First-principles data

## TiWAgCu [P4mm]
PBEsol results
formation energy: 0.2 eV/atom

## trigonal CMn4NSn2 [No. 164]
PBE results
remark: doubtful: it includes the strain energy of another functional's geometry
formation energy: 0.0 eV/atom

## rhombohedral Ni4Ta3 [No. 148]
PET-OMat-S (machine-learned potential) results
formation energy: -0.2 eV/atom

## trigonal Re2SSe3 [No. 156]
PBE+D3(BJ) results
formation energy: -0.2 eV/atom

## rhombohedral Hg5STe4 [No. 160]
WC results
remark: doubtful: it includes the strain energy of another functional's geometry
formation energy: -0.1 eV/atom

## tetragonal Ga2InN2Sb [No. 119]
PET-OMat-S (machine-learned potential) results
formation energy: 0.1 eV/atom

## GaAlN2 [Cm]
PBEsol results
formation energy: -1.1 eV/atom

## W2CoGa [Fm-3m]
PBE results
formation energy: 0.4 eV/atom

## monoclinic As3LaO8 [No. 8]
LDA results
remark: doubtful: it includes the strain energy of another functional's geometry
formation energy: -1.7 eV/atom

## Sc2GeSiO7 [Cm]
WC results
formation energy: -3.0 eV/atom

## hexagonal Ag4CSSr [No. 187]
LAK results
remark: doubtful: it includes the strain energy of another functional's geometry
formation energy: 0.5 eV/atom

## tetragonal Al2GaInN4 [No. 111]
SevenNet-0+D3(BJ) (machine-learned potential) results
formation energy: -0.9 eV/atom

## Ag2Ga [P-62m]
PBE results
remark: doubtful: it includes the strain energy of another functional's geometry
formation energy: 0.0 eV/atom

## trigonal Cs2I9LiPb3 [No. 164]
PET-OMAD-S (machine-learned potential) results
formation energy: -1.0 eV/atom

## monoclinic GeO6Ti2 [No. 5]
PBEsol results
remark: doubtful: it includes the strain energy of another functional's geometry
formation energy: -2.6 eV/atom

## rhombohedral AsIMg2 [No. 160]
SevenNet-l3i5+D3(BJ) (machine-learned potential) results
formation energy: -0.7 eV/atom

## triclinic Ge3S4Se2 [No. 2]
PBE+D3(BJ) results
formation energy: -0.3 eV/atom

## tetragonal GaInO3 [No. 140]
SevenNet-0 (machine-learned potential) results
formation energy: -1.5 eV/atom

## tetragonal Au2O4PbPd [No. 119]
SevenNet-0 (machine-learned potential) results
formation energy: -0.2 eV/atom

## tetragonal Hg2STe [No. 123]
PBE results
remark: doubtful
formation energy: 0.0 eV/atom

## cubic lanthanum iron oxide [No. 221]
vdW-DF-C09 results
remark: doubtful: it includes the strain energy of another functional's geometry
formation energy: -2.7 eV/atom
expt.: LaFeO3 (Pnma): formation enthalpy -1374 kJ/mol (298 K)

## cubic CGaLi [No. 216]
PET-OMAD-S (machine-learned potential) results
formation energy: 0.1 eV/atom

## orthorhombic Ga2LiNaSe4 [No. 20]
BLYP results
remark: doubtful: it includes the strain energy of another functional's geometry
formation energy: -0.9 eV/atom

## trigonal AlGa5N4P2 [No. 156]
PET-MAD-S 1.6 (machine-learned potential) results
formation energy: -0.5 eV/atom

## trigonal Cr8HfTi2Zr [No. 156]
PBE results
formation energy: -0.1 eV/atom

## MgSnN2 [P3m1]
LDA results
formation energy: -0.5 eV/atom

## tetragonal HfKLaO6Zr [No. 82]
MACE-MPA-0 (machine-learned potential) results
formation energy: -3.4 eV/atom

## triclinic Al2CdSe2Te2 [No. 1]
MS2 results
remark: doubtful: it includes the strain energy of another functional's geometry
formation energy: -0.6 eV/atom

## hexagonal N3RuTa2 [No. 174]
MACE-MPA-0 (machine-learned potential) results
formation energy: -0.5 eV/atom

## orthorhombic CoNb2Ni [No. 47]
PET-OMat-S (machine-learned potential) results
formation energy: -0.1 eV/atom

## rhombohedral CoIr3Sn4 [No. 146]
RPBE results
remark: doubtful: it includes the strain energy of another functional's geometry
formation energy: 0.0 eV/atom

## orthorhombic BC7Cs [No. 38]
PET-OMAD-S (machine-learned potential) results
formation energy: -0.1 eV/atom